Computed values

| formula | space group | system | functional | result | observed |
|---|---|---|---|---|---|
| triclinic tantalum rhenium silicide TaReSi4 | P-1 | - | PBE | volume 13.9 Å3/atom | - |
| trigonal AgInSn intermetallic | P3m1 | - | PBEsol | C13 55.18 GPa; C33 108.9 GPa; C44 28.40 GPa; Poisson's ratio from the Hill-averaged bulk and shear moduli 0.379; longitudinal acoustic velocity (polycrystalline average) 3.144 km/s; polycrystalline transverse sound velocity 1.389 km/s | - |
| BiSbTe3 | - | neutral antisite Te on the Sb sublattice in a sheet, supercell of 20 atoms | PBEsol | WF 4.84 eV | - |
| indium monophosphide | - | (110)-oriented surface, film 12.5 angstroms in thickness | r2SCAN | VBM depth below vacuum 5.42 eV | ionisation energy 5.85 eV ((110) face, photoemission) |